Relaxed structures from a DFT study of B on Mo's site in MoTe2 (P63/mmc)

They can include metastable forms and reference structures, such as a clean host or a free molecule. Learned potentials proposed many of the starting structures, and made any amorphous part.

A periodic cell (BMo17Te36, charge -2, net moment 1 μB), relaxed in r2SCAN+rVV10 with forces of up to 0.19 eV/Å left:
54
Lattice="10.6266 0 0 5.3133 9.2029 0 0 0 14.1809" pbc="T T T"
Te 8.799 0.978 1.596
Te 1.896 0.981 1.709
Te 5.379 1.03 1.692
Te 8.947 7.133 1.737
Te 12.399 7.132 1.73
Te 5.368 7.155 1.711
Te 3.526 4.072 1.819
Te 7.125 4.156 1.77
Te 10.668 3.787 2.063
Mo 7.093 2.057 3.511
Mo 5.323 5.144 3.55
Mo 7.157 8.145 3.498
Mo 10.678 8.232 3.544
Mo 14.21 8.167 3.46
Mo 3.682 1.969 3.554
Mo 8.886 5.215 3.622
Mo 12.418 5.2 3.62
B 9.405 2.991 3.771
Te 9.152 1.156 5.075
Te 1.844 1.028 5.262
Te 3.566 4.062 5.334
Te 5.359 7.213 5.299
Te 5.438 1.039 5.383
Te 7.074 4.13 5.354
Te 8.892 7.248 5.367
Te 12.479 7.267 5.357
Te 10.643 4.226 5.458
Te 3.562 2.036 8.848
Te 8.87 5.111 8.849
Te 12.419 5.109 8.845
Te 7.117 2.039 8.853
Te 10.651 2.032 8.862
Te 5.329 5.111 8.858
Te 7.103 8.18 8.851
Te 10.651 8.179 8.867
Te 14.192 8.184 8.857
Mo 3.555 4.082 10.649
Mo 7.111 4.088 10.649
Mo 10.65 4.096 10.642
Mo 1.808 1.014 10.657
Mo 5.34 1.034 10.653
Mo 8.876 1.017 10.664
Mo 5.338 7.165 10.654
Mo 8.871 7.153 10.652
Mo 12.431 7.15 10.654
Te 10.654 2.044 12.446
Te 5.329 5.103 12.441
Te 10.648 8.176 12.442
Te 3.564 2.04 12.461
Te 7.107 2.047 12.457
Te 8.88 5.103 12.45
Te 12.411 5.1 12.451
Te 7.109 8.175 12.463
Te 14.188 8.175 12.461

A periodic cell (BMo17Te36, charge -2, net moment 1 μB), relaxed in r2SCAN+rVV10 with forces of up to 0.17 eV/Å left:
54
Lattice="10.6266 0 0 5.3133 9.2029 0 0 0 14.1809" pbc="T T T"
Te 10.621 4.234 1.575
Te 5.394 0.993 1.681
Te 7.035 4.057 1.719
Te 5.316 7.142 1.748
Te 8.853 7.158 1.745
Te 12.455 7.263 1.695
Te 1.793 0.958 1.795
Te 3.493 4.005 1.761
Te 9.17 1.185 2.038
Mo 12.34 5.22 3.439
Mo 3.622 1.867 3.512
Mo 5.287 5.097 3.519
Mo 8.837 5.079 3.483
Mo 10.663 8.202 3.525
Mo 7.005 2.022 3.583
Mo 7.078 8.077 3.571
Mo 14.202 8.118 3.591
B 9.271 2.706 3.714
Te 10.664 3.852 5.082
Te 3.454 4.016 5.212
Te 7.034 4.114 5.338
Te 8.9 7.071 5.306
Te 1.821 0.922 5.354
Te 5.31 0.971 5.4
Te 8.829 1.001 5.389
Te 5.316 7.096 5.369
Te 12.379 7.128 5.352
Te 3.554 2.033 8.813
Te 7.097 2.036 8.816
Te 10.648 2.039 8.825
Te 5.317 5.094 8.826
Te 8.873 5.092 8.82
Te 12.404 5.096 8.82
Te 7.098 8.162 8.808
Te 10.637 8.167 8.83
Te 14.183 8.171 8.815
Mo 1.799 1.002 10.613
Mo 5.328 1.023 10.619
Mo 8.873 1.015 10.609
Mo 3.549 4.072 10.622
Mo 7.101 4.078 10.617
Mo 10.643 4.09 10.632
Mo 8.861 7.141 10.617
Mo 12.421 7.146 10.618
Mo 5.332 7.151 10.618
Te 3.551 2.023 12.427
Te 7.108 2.029 12.415
Te 10.648 2.026 12.412
Te 5.322 5.097 12.414
Te 8.859 5.1 12.424
Te 12.414 5.104 12.426
Te 7.097 8.168 12.422
Te 10.638 8.166 12.406
Te 14.188 8.178 12.412

A periodic cell (BMo17Te36, charge -3), relaxed in r2SCAN+rVV10 with forces of up to 0.17 eV/Å left:
54
Lattice="10.6266 0 0 5.3133 9.2029 0 0 0 14.1809" pbc="T T T"
Te 1.794 0.955 1.639
Te 5.361 0.997 1.694
Te 10.587 4.136 1.737
Te 5.255 7.095 1.725
Te 8.871 7.11 1.709
Te 12.394 7.227 1.69
Te 3.446 4.07 1.752
Te 7.057 4.065 1.761
Te 9.033 1.197 2.03
B 10.741 0.462 3.336
Mo 3.568 1.952 3.46
Mo 5.265 5.065 3.521
Mo 12.322 5.234 3.505
Mo 7.109 8.121 3.454
Mo 10.62 8.176 3.524
Mo 6.98 2.04 3.603
Mo 8.767 5.144 3.556
Mo 14.092 8.145 3.573
Te 1.48 1.162 5.021
Te 3.432 4.041 5.244
Te 10.567 4.142 5.319
Te 5.309 7.117 5.305
Te 8.807 7.197 5.32
Te 5.217 0.993 5.366
Te 7.028 4.098 5.35
Te 12.345 7.164 5.373
Te 8.707 0.965 5.479
Te 3.532 2.062 8.813
Te 7.081 2.064 8.807
Te 10.633 2.073 8.822
Te 5.306 5.132 8.822
Te 8.857 5.135 8.8
Te 12.395 5.133 8.805
Te 7.079 8.204 8.813
Te 10.624 8.202 8.826
Te 14.176 8.202 8.802
Mo 1.781 1.04 10.623
Mo 8.853 1.043 10.6
Mo 5.311 1.059 10.617
Mo 3.534 4.106 10.616
Mo 7.093 4.111 10.612
Mo 10.626 4.133 10.614
Mo 5.314 7.184 10.618
Mo 8.846 7.172 10.614
Mo 12.415 7.18 10.611
Te 3.539 2.065 12.427
Te 7.095 2.063 12.411
Te 10.621 2.073 12.404
Te 5.311 5.127 12.413
Te 8.851 5.129 12.423
Te 12.394 5.138 12.422
Te 7.081 8.193 12.421
Te 10.629 8.198 12.399
Te 14.172 8.214 12.415

A periodic cell (BMo17Te36, charge -3), relaxed in r2SCAN+rVV10 with forces of up to 0.12 eV/Å left:
54
Lattice="10.6266 0 0 5.3133 9.2029 0 0 0 14.1809" pbc="T T T"
Te 5.345 1.004 1.681
Te 7.086 4.095 1.749
Te 5.317 7.112 1.736
Te 12.406 7.214 1.692
Te 1.721 1.072 1.834
Te 3.476 4.063 1.818
Te 10.609 4.16 1.757
Te 8.86 7.192 1.755
Te 8.96 1.101 1.875
Mo 3.646 1.931 3.547
Mo 7.001 2.038 3.542
Mo 5.31 5.091 3.544
Mo 8.808 5.169 3.541
Mo 12.344 5.259 3.541
Mo 14.139 8.12 3.549
Mo 7.087 8.157 3.546
Mo 10.666 8.214 3.543
B 10.644 0.511 3.552
Te 8.951 1.091 5.232
Te 1.719 1.073 5.25
Te 3.474 4.066 5.271
Te 7.089 4.093 5.331
Te 10.605 4.145 5.315
Te 8.862 7.188 5.331
Te 5.349 1.001 5.408
Te 5.316 7.108 5.361
Te 12.402 7.206 5.397
Te 3.536 2.054 8.83
Te 7.089 2.053 8.834
Te 10.628 2.067 8.848
Te 5.306 5.124 8.846
Te 8.856 5.129 8.823
Te 12.389 5.124 8.822
Te 7.077 8.194 8.825
Te 14.171 8.2 8.824
Te 10.624 8.194 8.852
Mo 1.785 1.029 10.635
Mo 8.853 1.032 10.635
Mo 5.314 1.054 10.64
Mo 3.529 4.098 10.636
Mo 7.096 4.104 10.635
Mo 10.624 4.132 10.64
Mo 5.314 7.184 10.637
Mo 8.84 7.168 10.636
Mo 12.418 7.166 10.634
Te 3.531 2.053 12.448
Te 7.093 2.054 12.442
Te 10.628 2.063 12.427
Te 5.308 5.12 12.428
Te 12.393 5.125 12.448
Te 7.077 8.196 12.447
Te 10.626 8.188 12.421
Te 14.17 8.199 12.444
Te 8.848 5.127 12.451

A periodic cell (BMo17Te36, charge -3), relaxed in r2SCAN+rVV10 with forces of up to 0.16 eV/Å left:
54
Lattice="10.6266 0 0 5.3133 9.2029 0 0 0 14.1809" pbc="T T T"
Te 1.844 0.999 1.642
Te 10.581 4.279 1.638
Te 5.391 1.064 1.673
Te 3.46 4.115 1.73
Te 7.029 4.11 1.731
Te 5.236 7.203 1.731
Te 8.869 7.242 1.662
Te 12.409 7.322 1.68
Te 9.3 1.352 2.372
Mo 12.319 5.3 3.447
Mo 3.611 1.996 3.452
Mo 5.257 5.152 3.498
Mo 8.758 5.245 3.453
Mo 7.078 8.123 3.456
Mo 10.61 8.248 3.509
Mo 6.947 2.112 3.627
Mo 14.103 8.135 3.629
B 10.318 1.934 4.367
Te 1.64 1.048 5.101
Te 10.526 4.064 5.105
Te 3.427 4.101 5.201
Te 7.035 4.195 5.309
Te 5.314 7.162 5.32
Te 8.822 7.212 5.297
Te 5.215 1.042 5.393
Te 12.303 7.169 5.384
Te 8.664 0.979 5.536
Te 3.533 2.044 8.848
Te 7.073 2.055 8.846
Te 10.639 2.056 8.847
Te 5.307 5.111 8.839
Te 12.391 5.107 8.847
Te 7.083 8.183 8.845
Te 14.173 8.171 8.836
Te 8.863 5.12 8.855
Te 10.619 8.186 8.857
Mo 8.864 1.028 10.621
Mo 3.546 4.093 10.644
Mo 7.084 4.104 10.644
Mo 5.322 7.155 10.644
Mo 12.406 7.157 10.642
Mo 1.777 1.021 10.656
Mo 5.309 1.04 10.651
Mo 10.631 4.101 10.662
Mo 8.848 7.169 10.655
Te 7.098 2.047 12.434
Te 10.617 2.04 12.446
Te 10.633 8.185 12.443
Te 14.173 8.19 12.428
Te 3.54 2.047 12.463
Te 5.314 5.113 12.459
Te 8.846 5.117 12.458
Te 12.399 5.119 12.456
Te 7.075 8.181 12.463

A periodic cell (BMo17Te36, charge -2, net moment 1 μB), relaxed in r2SCAN+rVV10:
54
Lattice="10.6266 0 0 5.3133 9.2029 0 0 0 14.1809" pbc="T T T"
Te 1.848 0.984 1.647
Te 10.572 4.295 1.64
Te 5.418 1.065 1.669
Te 3.443 4.105 1.73
Te 7.029 4.105 1.735
Te 5.235 7.198 1.731
Te 8.859 7.242 1.655
Te 12.423 7.346 1.682
Te 9.343 1.377 2.388
Mo 3.613 1.962 3.441
Mo 12.295 5.316 3.438
Mo 5.245 5.14 3.5
Mo 8.736 5.252 3.471
Mo 7.063 8.105 3.475
Mo 10.613 8.253 3.506
Mo 6.969 2.112 3.627
Mo 14.126 8.152 3.63
B 10.339 1.953 4.396
Te 1.643 1.032 5.13
Te 10.512 4.084 5.135
Te 3.394 4.078 5.183
Te 7.019 4.183 5.318
Te 5.297 7.145 5.328
Te 8.824 7.216 5.318
Te 5.222 1.041 5.392
Te 12.305 7.18 5.38
Te 8.687 0.99 5.551
Te 3.535 2.044 8.844
Te 7.075 2.056 8.846
Te 10.637 2.055 8.841
Te 5.304 5.108 8.842
Te 8.858 5.116 8.845
Te 12.391 5.11 8.843
Te 7.084 8.184 8.843
Te 14.172 8.173 8.838
Te 10.622 8.185 8.851
Mo 1.776 1.026 10.649
Mo 5.313 1.035 10.646
Mo 8.863 1.03 10.621
Mo 3.54 4.091 10.642
Mo 7.084 4.101 10.642
Mo 5.317 7.157 10.639
Mo 8.852 7.163 10.644
Mo 12.404 7.161 10.64
Mo 10.628 4.1 10.652
Te 3.542 2.046 12.45
Te 7.101 2.046 12.434
Te 10.619 2.042 12.443
Te 5.309 5.112 12.445
Te 8.849 5.116 12.444
Te 12.398 5.118 12.447
Te 7.078 8.18 12.444
Te 10.63 8.183 12.433
Te 14.173 8.194 12.428

A periodic cell (BMo17Te36, charge -1, net moment 2 μB), relaxed in r2SCAN+rVV10 with forces of up to 0.22 eV/Å left:
54
Lattice="10.6266 0 0 5.3133 9.2029 0 0 0 14.1809" pbc="T T T"
Te 1.847 0.926 1.653
Te 3.508 4.112 1.735
Te 8.912 7.12 1.7
Te 12.428 7.235 1.705
Te 5.387 1.016 1.764
Te 7.099 4.085 1.772
Te 5.295 7.122 1.767
Te 10.603 4.146 1.853
Te 9.121 1.227 2.026
B 10.719 0.395 3.461
Mo 3.551 2.037 3.476
Mo 5.299 5.066 3.544
Mo 12.398 5.224 3.535
Mo 7.171 8.119 3.487
Mo 10.641 8.146 3.544
Mo 7.065 2.079 3.619
Mo 8.783 5.191 3.59
Mo 14.118 8.166 3.59
Te 1.544 1.128 5.077
Te 5.252 1.015 5.332
Te 3.49 4.067 5.3
Te 10.583 4.151 5.277
Te 5.348 7.13 5.314
Te 7.059 4.112 5.394
Te 8.85 7.218 5.382
Te 12.382 7.183 5.411
Te 8.777 0.997 5.459
Te 3.53 2.058 8.841
Te 7.079 2.058 8.831
Te 10.629 2.063 8.839
Te 5.303 5.125 8.842
Te 8.853 5.132 8.831
Te 12.393 5.128 8.834
Te 7.077 8.199 8.837
Te 10.62 8.2 8.846
Te 14.172 8.194 8.829
Mo 1.774 1.037 10.643
Mo 8.857 1.04 10.624
Mo 5.312 1.052 10.636
Mo 3.536 4.106 10.639
Mo 7.089 4.107 10.63
Mo 10.627 4.117 10.631
Mo 5.315 7.178 10.635
Mo 8.849 7.176 10.636
Mo 12.407 7.178 10.632
Te 3.534 2.057 12.442
Te 7.089 2.058 12.427
Te 10.619 2.064 12.426
Te 5.311 5.125 12.429
Te 8.852 5.124 12.43
Te 12.388 5.13 12.435
Te 7.077 8.19 12.44
Te 10.626 8.197 12.424
Te 14.169 8.2 12.429

A periodic cell (BMo17Te36, net moment 1 μB), relaxed in r2SCAN+rVV10 with forces of up to 0.21 eV/Å left:
54
Lattice="10.6266 0 0 5.3133 9.2029 0 0 0 14.1809" pbc="T T T"
Te 1.836 0.898 1.642
Te 3.511 4.131 1.704
Te 8.91 7.112 1.689
Te 12.424 7.222 1.698
Te 5.382 1.026 1.808
Te 7.112 4.087 1.766
Te 5.302 7.113 1.759
Te 10.593 4.1 1.936
Te 9.118 1.189 1.977
B 10.732 0.373 3.425
Mo 3.49 2.098 3.458
Mo 5.294 5.059 3.54
Mo 12.406 5.206 3.548
Mo 7.182 8.102 3.484
Mo 10.634 8.114 3.544
Mo 7.109 2.107 3.627
Mo 8.795 5.184 3.599
Mo 14.121 8.171 3.573
Te 1.528 1.11 5.072
Te 5.224 1.028 5.274
Te 3.496 4.077 5.32
Te 5.343 7.132 5.303
Te 8.793 1.014 5.428
Te 7.054 4.12 5.409
Te 10.606 4.219 5.353
Te 8.847 7.216 5.399
Te 12.393 7.196 5.416
Te 3.529 2.059 8.845
Te 7.079 2.056 8.832
Te 10.628 2.062 8.838
Te 5.303 5.123 8.844
Te 8.852 5.133 8.835
Te 12.394 5.131 8.837
Te 7.077 8.198 8.84
Te 10.621 8.202 8.846
Te 14.172 8.194 8.836
Mo 1.77 1.039 10.642
Mo 8.859 1.044 10.628
Mo 5.312 1.05 10.637
Mo 3.536 4.107 10.642
Mo 7.088 4.106 10.63
Mo 10.628 4.114 10.627
Mo 5.316 7.176 10.635
Mo 8.853 7.179 10.636
Mo 12.403 7.18 10.634
Te 3.532 2.058 12.44
Te 7.086 2.058 12.426
Te 10.62 2.066 12.426
Te 5.312 5.123 12.426
Te 8.855 5.123 12.426
Te 12.383 5.13 12.432
Te 7.077 8.19 12.435
Te 10.625 8.2 12.426
Te 14.169 8.2 12.428

A periodic cell (BMo17Te36, charge -2, net moment 1 μB), relaxed in r2SCAN+rVV10:
54
Lattice="10.6266 0 0 5.3133 9.2029 0 0 0 14.1809" pbc="T T T"
Te 8.725 0.943 1.537
Te 5.261 0.996 1.707
Te 12.346 7.128 1.714
Te 7.049 4.135 1.766
Te 5.336 7.094 1.762
Te 8.859 7.166 1.78
Te 3.432 4.028 1.902
Te 10.549 4.036 1.947
Te 1.677 0.984 1.956
B 10.38 1.911 2.688
Mo 7.017 2.075 3.463
Mo 14.173 8.102 3.463
Mo 5.278 5.087 3.59
Mo 8.768 5.185 3.613
Mo 7.095 8.061 3.614
Mo 10.653 8.201 3.583
Mo 3.641 1.92 3.65
Mo 12.336 5.256 3.652
Te 9.392 1.331 4.693
Te 1.888 0.93 5.442
Te 5.458 1.016 5.41
Te 3.48 4.056 5.366
Te 7.065 4.059 5.354
Te 10.607 4.238 5.446
Te 5.272 7.147 5.361
Te 8.896 7.182 5.42
Te 12.464 7.29 5.403
Te 3.549 2.046 8.818
Te 7.104 2.045 8.835
Te 10.623 2.043 8.82
Te 5.313 5.112 8.821
Te 8.854 5.112 8.822
Te 12.401 5.117 8.817
Te 7.085 8.178 8.822
Te 10.634 8.185 8.829
Te 14.18 8.195 8.833
Mo 1.78 1.026 10.613
Mo 5.321 1.031 10.622
Mo 8.869 1.03 10.644
Mo 3.544 4.094 10.623
Mo 7.087 4.099 10.625
Mo 10.632 4.097 10.616
Mo 5.323 7.156 10.625
Mo 8.861 7.159 10.62
Mo 12.408 7.159 10.62
Te 3.541 2.044 12.42
Te 7.082 2.054 12.423
Te 10.644 2.052 12.425
Te 5.309 5.109 12.424
Te 8.862 5.114 12.421
Te 12.397 5.111 12.42
Te 7.093 8.185 12.419
Te 10.63 8.18 12.415
Te 14.176 8.17 12.42

A periodic cell (BMo37Te76, charge -1, net moment 2 μB), relaxed in r2SCAN+rVV10:
114
Lattice="-12.3977 -9.2029 0 -14.1688 6.1353 0 -7.0844 0 -14.1809" pbc="T T T"
Te -17.633 -8.241 -12.512
Te -15.973 -5.082 -12.524
Te -19.555 -4.894 -12.529
Te -28.309 -2.038 -12.503
Te -24.805 -2.012 -12.459
Te -21.311 -1.89 -12.524
Te -17.736 -1.945 -12.508
Te -12.376 1.041 -12.456
Te -26.594 1.055 -12.468
Te -15.938 1.057 -12.466
Te -17.688 4.081 -12.511
Te -26.568 -5.099 -12.444
Te -23.034 -5.129 -12.414
Te -14.183 -2.001 -12.433
Te -10.633 -1.956 -12.425
Te -23.08 1.102 -12.443
Te -19.509 1.096 -12.444
Te -21.324 4.159 -12.437
Te -20.72 -7.821 -11.719
Mo -15.917 -7.139 -10.753
Mo -28.369 -4.065 -10.679
Mo -14.217 -4.087 -10.689
Mo -24.812 -4.047 -10.659
Mo -17.711 -3.988 -10.747
Mo -21.32 -3.876 -10.729
Mo -26.585 -1 -10.673
Mo -23.053 -0.951 -10.66
Mo -19.525 -0.981 -10.683
Mo -15.986 -0.97 -10.668
Mo -21.295 2.106 -10.655
Mo -17.693 2.087 -10.666
Mo -19.445 5.023 -10.698
Mo -12.412 -0.967 -10.627
Mo -14.176 2.048 -10.649
Mo -24.868 2.099 -10.647
Mo -8.913 -1.071 -10.533
Mo -10.775 2.036 -10.536
B -19.785 -7.25 -9.712
Te -17.825 -8.162 -9.031
Te -19.568 -5.099 -9.025
Te -16.022 -5.112 -8.935
Te -12.465 -5.098 -8.872
Te -23.014 -5.033 -8.872
Te -28.385 -2.013 -8.891
Te -24.823 -2 -8.866
Te -17.757 -2.019 -8.883
Te -14.224 -2.042 -8.887
Te -15.97 1.047 -8.855
Te -23.073 1.085 -8.863
Te -19.5 1.065 -8.889
Te -14.192 4.125 -8.879
Te -10.718 -2.063 -8.783
Te -21.285 -1.946 -8.846
Te -12.515 1.026 -8.758
Te -21.234 4.108 -8.829
Te -17.703 4.108 -8.848
Te -9.061 0.95 -8.603
Te -19.481 -7.159 -5.358
Te -15.944 -7.159 -5.363
Te -12.391 -7.152 -5.353
Te -21.253 -4.09 -5.353
Te -17.713 -4.095 -5.361
Te -14.171 -4.092 -5.351
Te -19.48 -1.022 -5.355
Te -15.939 -1.022 -5.355
Te -5.308 -1.022 -5.357
Te -21.253 2.042 -5.352
Te -17.711 2.047 -5.355
Te -15.934 5.114 -5.357
Te -24.794 -4.087 -5.348
Te -10.63 -4.093 -5.345
Te -23.025 -1.022 -5.346
Te -12.4 -1.024 -5.344
Te -8.853 -1.035 -5.345
Te -14.172 2.052 -5.346
Te -10.637 2.053 -5.339
Mo -14.168 -8.177 -3.567
Mo -19.48 -5.114 -3.557
Mo -15.944 -5.118 -3.558
Mo -8.854 -5.113 -3.55
Mo -21.25 -2.046 -3.555
Mo -17.71 -2.049 -3.56
Mo -14.173 -2.047 -3.552
Mo -7.075 -2.048 -3.554
Mo -19.479 1.023 -3.556
Mo -15.943 1.026 -3.555
Mo -8.854 1.02 -3.56
Mo -5.309 1.021 -3.557
Mo -17.707 4.094 -3.557
Mo -23.024 -5.106 -3.546
Mo -12.401 -5.112 -3.546
Mo -24.796 -2.044 -3.547
Mo -10.628 -2.049 -3.548
Mo -12.405 1.023 -3.549
Mo -14.169 4.095 -3.55
Te -15.932 -7.163 -1.76
Te -12.405 -7.16 -1.752
Te -21.245 -4.091 -1.756
Te -17.708 -4.093 -1.759
Te -14.179 -4.09 -1.753
Te -7.079 -4.091 -1.755
Te -23.021 -1.025 -1.753
Te -19.478 -1.023 -1.761
Te -15.947 -1.02 -1.762
Te -12.401 -1.023 -1.755
Te -8.849 -1.024 -1.76
Te -5.307 -1.021 -1.758
Te -14.175 2.049 -1.752
Te -10.625 2.042 -1.759
Te -7.083 2.043 -1.762
Te -17.711 2.051 -1.757
Te -15.94 5.126 -1.759
Te -24.796 -4.088 -1.748
Te -10.628 -4.092 -1.749

A periodic cell (BMo37Te76, charge +1), relaxed in r2SCAN+rVV10:
114
Lattice="-12.3977 -9.2029 0 -14.1688 6.1353 0 -7.0844 0 -14.1809" pbc="T T T"
Te -9.053 0.916 -12.638
Te -10.672 -2.094 -12.463
Te -12.466 1.024 -12.459
Te -26.584 -5.102 -12.352
Te -23.044 -5.044 -12.423
Te -24.816 -2.026 -12.376
Te -21.27 -2.013 -12.381
Te -26.602 1.018 -12.359
Te -23.04 1.04 -12.367
Te -19.48 1.005 -12.352
Te -15.953 1.009 -12.39
Te -21.215 4.062 -12.421
Te -17.695 4.066 -12.383
Te -19.546 -5.146 -12.251
Te -15.99 -5.136 -12.306
Te -17.726 -2.078 -12.346
Te -14.176 -2.06 -12.345
Te -28.375 -2.034 -12.338
Te -17.764 -8.218 -12.249
B -19.721 -7.301 -11.596
Mo -8.859 -1.127 -10.694
Mo -10.716 2.121 -10.698
Mo -28.37 -4.097 -10.556
Mo -24.782 -4.073 -10.574
Mo -26.564 -1.023 -10.559
Mo -23.046 -1.004 -10.573
Mo -19.5 -1.04 -10.556
Mo -15.954 -1.003 -10.57
Mo -12.338 -0.987 -10.61
Mo -17.685 2.035 -10.568
Mo -14.17 2.013 -10.591
Mo -24.824 2.084 -10.583
Mo -21.256 2.071 -10.572
Mo -15.913 -7.146 -10.472
Mo -17.698 -4.064 -10.477
Mo -14.193 -4.112 -10.542
Mo -21.338 -3.998 -10.531
Mo -19.442 4.996 -10.525
Te -8.261 1.382 -9.593
Te -23.038 -5.138 -8.777
Te -12.392 -5.101 -8.765
Te -24.797 -2.04 -8.765
Te -14.136 -2.014 -8.807
Te -10.588 -1.982 -8.798
Te -7.121 -2.028 -8.774
Te -19.485 1.029 -8.783
Te -15.918 1.018 -8.763
Te -12.332 1.043 -8.813
Te -23.047 1.053 -8.79
Te -14.164 4.074 -8.799
Te -17.619 -8.286 -8.73
Te -15.939 -5.101 -8.688
Te -19.53 -4.98 -8.738
Te -28.293 -2.065 -8.728
Te -21.297 -1.975 -8.73
Te -17.703 -1.991 -8.73
Te -17.673 4.023 -8.721
Te -19.493 -7.16 -5.314
Te -15.938 -7.159 -5.31
Te -12.394 -7.155 -5.297
Te -24.79 -4.089 -5.305
Te -21.254 -4.089 -5.308
Te -17.716 -4.083 -5.313
Te -14.161 -4.083 -5.303
Te -10.627 -4.086 -5.3
Te -23.032 -1.019 -5.298
Te -19.485 -1.02 -5.302
Te -15.935 -1.022 -5.303
Te -12.393 -1.021 -5.303
Te -8.858 -1.014 -5.304
Te -5.316 -1.026 -5.312
Te -21.258 2.045 -5.303
Te -17.712 2.035 -5.306
Te -14.162 2.042 -5.307
Te -10.619 2.04 -5.306
Te -15.935 5.111 -5.303
Mo -14.169 -8.18 -3.507
Mo -23.022 -5.117 -3.511
Mo -19.481 -5.113 -3.517
Mo -15.941 -5.104 -3.519
Mo -12.396 -5.111 -3.502
Mo -8.859 -5.112 -3.503
Mo -24.795 -2.047 -3.502
Mo -21.258 -2.044 -3.508
Mo -17.712 -2.042 -3.509
Mo -14.165 -2.041 -3.505
Mo -10.624 -2.043 -3.505
Mo -7.089 -2.046 -3.511
Mo -19.485 1.023 -3.506
Mo -15.937 1.022 -3.509
Mo -12.392 1.021 -3.509
Mo -8.854 1.023 -3.5
Mo -5.319 1.023 -3.522
Mo -17.714 4.083 -3.517
Mo -14.159 4.084 -3.513
Te -12.4 -7.159 -1.704
Te -15.95 -7.149 -1.73
Te -24.789 -4.094 -1.71
Te -21.25 -4.091 -1.714
Te -17.712 -4.088 -1.717
Te -14.171 -4.087 -1.711
Te -10.628 -4.089 -1.704
Te -7.087 -4.088 -1.707
Te -23.026 -1.023 -1.704
Te -19.487 -1.022 -1.71
Te -15.941 -1.02 -1.709
Te -12.394 -1.021 -1.706
Te -8.853 -1.025 -1.705
Te -5.314 -1.021 -1.722
Te -17.711 2.043 -1.714
Te -14.165 2.042 -1.712
Te -10.627 2.046 -1.707
Te -7.081 2.049 -1.716
Te -15.937 5.099 -1.727

A periodic cell (BMo37Te76, net moment 1 μB), relaxed in r2SCAN+rVV10:
114
Lattice="-12.3977 -9.2029 0 -14.1688 6.1353 0 -7.0844 0 -14.1809" pbc="T T T"
Te -9.039 0.926 -12.649
Te -10.684 -2.096 -12.457
Te -12.467 1.009 -12.458
Te -26.582 -5.117 -12.367
Te -23.04 -5.055 -12.418
Te -28.367 -2.051 -12.354
Te -17.733 -2.07 -12.36
Te -14.189 -2.073 -12.357
Te -24.813 -2.033 -12.375
Te -21.274 -1.997 -12.396
Te -26.612 1.01 -12.364
Te -23.054 1.042 -12.388
Te -19.489 1.013 -12.355
Te -15.955 1.001 -12.394
Te -21.219 4.07 -12.413
Te -17.684 4.057 -12.397
Te -17.757 -8.225 -12.255
Te -16.008 -5.151 -12.289
Te -19.552 -5.132 -12.254
B -19.707 -7.29 -11.605
Mo -8.886 -1.095 -10.698
Mo -10.705 2.08 -10.699
Mo -28.359 -4.104 -10.565
Mo -24.796 -4.091 -10.585
Mo -21.351 -3.972 -10.551
Mo -26.574 -1.032 -10.568
Mo -23.037 -0.987 -10.585
Mo -19.501 -1.035 -10.564
Mo -15.96 -1.014 -10.576
Mo -12.371 -1.005 -10.611
Mo -17.685 2.036 -10.578
Mo -14.174 2.009 -10.597
Mo -24.828 2.063 -10.59
Mo -21.285 2.061 -10.587
Mo -15.897 -7.188 -10.479
Mo -14.197 -4.112 -10.546
Mo -17.72 -4.035 -10.482
Mo -19.426 4.979 -10.546
Te -8.229 1.398 -9.6
Te -23.037 -5.144 -8.8
Te -12.401 -5.112 -8.773
Te -24.791 -2.047 -8.786
Te -14.153 -2.026 -8.803
Te -10.602 -1.991 -8.808
Te -7.126 -2.024 -8.804
Te -19.499 1.04 -8.8
Te -15.924 1.012 -8.774
Te -12.34 1.03 -8.815
Te -23.056 1.052 -8.789
Te -14.163 4.062 -8.802
Te -17.6 -8.309 -8.727
Te -15.955 -5.117 -8.711
Te -19.545 -4.951 -8.736
Te -28.283 -2.082 -8.732
Te -21.298 -1.968 -8.74
Te -17.714 -1.981 -8.733
Te -17.67 4.026 -8.731
Te -19.492 -7.159 -5.322
Te -15.938 -7.16 -5.318
Te -12.394 -7.156 -5.304
Te -24.79 -4.088 -5.312
Te -21.258 -4.087 -5.314
Te -17.716 -4.082 -5.321
Te -14.161 -4.085 -5.315
Te -10.625 -4.086 -5.309
Te -23.03 -1.019 -5.305
Te -19.487 -1.021 -5.309
Te -15.935 -1.021 -5.309
Te -12.391 -1.021 -5.313
Te -8.855 -1.013 -5.311
Te -5.317 -1.03 -5.319
Te -21.258 2.045 -5.311
Te -17.713 2.035 -5.312
Te -14.162 2.042 -5.314
Te -10.617 2.041 -5.312
Te -15.936 5.109 -5.31
Mo -14.169 -8.181 -3.514
Mo -23.023 -5.115 -3.515
Mo -19.483 -5.111 -3.524
Mo -15.941 -5.104 -3.527
Mo -12.397 -5.11 -3.511
Mo -8.859 -5.112 -3.51
Mo -24.795 -2.047 -3.508
Mo -21.257 -2.043 -3.512
Mo -17.713 -2.042 -3.516
Mo -14.164 -2.042 -3.514
Mo -10.623 -2.043 -3.513
Mo -7.089 -2.046 -3.517
Mo -19.487 1.022 -3.513
Mo -15.936 1.023 -3.516
Mo -12.391 1.022 -3.516
Mo -8.854 1.023 -3.507
Mo -5.319 1.021 -3.53
Mo -17.714 4.083 -3.523
Mo -14.159 4.085 -3.519
Te -12.4 -7.158 -1.711
Te -15.951 -7.149 -1.737
Te -24.79 -4.093 -1.714
Te -21.249 -4.091 -1.719
Te -17.712 -4.088 -1.724
Te -14.171 -4.087 -1.718
Te -10.629 -4.089 -1.711
Te -7.088 -4.089 -1.714
Te -23.027 -1.021 -1.709
Te -19.485 -1.022 -1.715
Te -15.94 -1.021 -1.718
Te -12.394 -1.021 -1.716
Te -8.853 -1.025 -1.712
Te -5.314 -1.021 -1.728
Te -17.711 2.042 -1.721
Te -14.164 2.042 -1.719
Te -10.626 2.046 -1.714
Te -7.081 2.05 -1.723
Te -15.938 5.099 -1.732
